C₃N₄ in Cmcm by an independent-particle absorption spectrum (r2SCAN+rVV10, shifted to HSE06's gap) → double refraction for 589 nm light 0.919, index of refraction n for 589 nm light 2.25, computed absorption onset relative to the band gap 0.98 eV
B₂Ra₃Se₆ in R3̄c by an independent-particle absorption spectrum (r2SCAN+rVV10, shifted to HSE06's gap) → double refraction for 589 nm light 0.402, index of refraction n for 589 nm light 2.30, computed absorption onset relative to the band gap 0.19 eV
CdSSe₂Si in P4₂/mnm by an independent-particle absorption spectrum (r2SCAN, shifted to HSE06's gap) → double refraction for 589 nm light 0.089, index of refraction n for 589 nm light 2.35, computed absorption onset relative to the band gap 0.34 eV
KNaTe₃ in Pmmn by an independent-particle absorption spectrum (r2SCAN+rVV10, shifted to HSE06's gap) → double refraction for 589 nm light 3.947, index of refraction n for 589 nm light 4.94, computed absorption onset relative to the band gap 0.75 eV
Nb₂O₇Ti in Cm by an independent-particle absorption spectrum (r2SCAN, shifted to HSE06's gap) → double refraction for 589 nm light 0.025, index of refraction n for 589 nm light 2.28, computed absorption onset relative to the band gap 0.20 eV; vs measured: Nb2O7Ti (alloy, C2/m): refractive index = 2.37 (at 589 nm, spectroscopic ellipsometry)
Ba4LaSbTe4 in I4/mmm by an independent-particle absorption spectrum (r2SCAN+rVV10, shifted to HSE06's gap) → double refraction for 589 nm light 0.021, index of refraction n for 589 nm light 2.96, computed absorption onset relative to the band gap 0.01 eV
AgAsO₅Ti in P2₁/c by an independent-particle absorption spectrum (r2SCAN, shifted to HSE06's gap) → double refraction for 589 nm light 0.192, index of refraction n for 589 nm light 2.10, computed absorption onset relative to the band gap 0.22 eV
Ba₇Be₂O₆Te₃ in R3̄m by an independent-particle absorption spectrum (r2SCAN, shifted to HSE06's gap) → double refraction for 589 nm light 0.033, index of refraction n for 589 nm light 2.16, computed absorption onset relative to the band gap 0.18 eV
HgO₃Sb in P3̄1m by an independent-particle absorption spectrum (r2SCAN, shifted to HSE06's gap) → double refraction for 589 nm light 0.639, index of refraction n for 589 nm light 2.21, computed absorption onset relative to the band gap 0.25 eV
AuI₃Rb in C2/m by an independent-particle absorption spectrum (r2SCAN+rVV10, shifted to HSE06's gap) (remark: on HSE06's gap) → double refraction for 589 nm light 0.984, index of refraction n for 589 nm light 1.44
ordered Cs₀.₅Rb₀.₅Br₃ in I422 by an independent-particle absorption spectrum (r2SCAN, shifted to HSE06's gap) → double refraction for 589 nm light 1.079, index of refraction n for 589 nm light 2.37, computed absorption onset relative to the band gap 0.00 eV
NbO(PO4) in P4/n by an independent-particle absorption spectrum (r2SCAN, shifted to HSE06's gap) → double refraction for 589 nm light 0.099, index of refraction n for 589 nm light 1.97, computed absorption onset relative to the band gap 0.25 eV
Cl₁₀PtSc₆ in P1̄ by an independent-particle absorption spectrum (r2SCAN+rVV10, shifted to HSE06's gap) → double refraction for 589 nm light 0.841, index of refraction n for 589 nm light 2.27, computed absorption onset relative to the band gap 0.16 eV
AsCuNa₂ in Cmcm by an independent-particle absorption spectrum (r2SCAN+rVV10, shifted to HSE06's gap) → double refraction for 589 nm light 1.704, computed absorption onset relative to the band gap 0.34 eV
Hg3TiTcO3F7 in Pc by an independent-particle absorption spectrum (r2SCAN, shifted to HSE06's gap) → double refraction for 589 nm light 1.412, index of refraction n for 589 nm light 2.75, computed absorption onset relative to the band gap 0.06 eV
KCaTaS4 in Pnma by an independent-particle absorption spectrum (r2SCAN+rVV10, shifted to HSE06's gap) → double refraction for 589 nm light 0.131, index of refraction n for 589 nm light 2.15, computed absorption onset relative to the band gap 0.00 eV
sodalite-type Al₆O₁₂Sr₄Te by an independent-particle absorption spectrum (r2SCAN, shifted to HSE06's gap) → double refraction for 589 nm light 0.000, index of refraction n for 589 nm light 1.77, computed absorption onset relative to the band gap 0.03 eV
β-O₂Te in Pbca by an independent-particle absorption spectrum (r2SCAN, shifted to HSE06's gap) → double refraction for 589 nm light 0.245, index of refraction n for 589 nm light 2.23, computed absorption onset relative to the band gap 0.28 eV; vs measured: size of the birefringence = 0.35 (tellurite, single crystal, at 671 nm), refractive index = 2.18 (tellurite, orthorhombic, at 671 nm)
Al₄Mo₃O₁₆Zn₄ in P6₃mc by an independent-particle absorption spectrum (r2SCAN, shifted to HSE06's gap) → double refraction for 589 nm light 0.332, index of refraction n for 589 nm light 2.33, computed absorption onset relative to the band gap 0.06 eV
HfO₆Sb₂ in P3 by an independent-particle absorption spectrum (r2SCAN, shifted to HSE06's gap) → double refraction for 589 nm light 0.078, index of refraction n for 589 nm light 2.22, computed absorption onset relative to the band gap 0.10 eV
Sr3ScSbSe3 in P4/mmm by an independent-particle absorption spectrum (r2SCAN+rVV10, shifted to HSE06's gap) → double refraction for 589 nm light 0.005, index of refraction n for 589 nm light 2.92, computed absorption onset relative to the band gap 0.00 eV
BSeCl in Amm2 by an independent-particle absorption spectrum (r2SCAN+rVV10, shifted to HSE06's gap) → double refraction for 589 nm light 0.964, index of refraction n for 589 nm light 2.19, computed absorption onset relative to the band gap 0.00 eV
Ca₂Mg₆N₆Sr in P3̄m1 by an independent-particle absorption spectrum (r2SCAN, shifted to HSE06's gap) → double refraction for 589 nm light 0.098, index of refraction n for 589 nm light 2.33, computed absorption onset relative to the band gap 0.08 eV
Br₁₀PtSc₆ in P1̄ by an independent-particle absorption spectrum (r2SCAN+rVV10, shifted to HSE06's gap) → double refraction for 589 nm light 0.567, index of refraction n for 589 nm light 2.43, computed absorption onset relative to the band gap 0.14 eV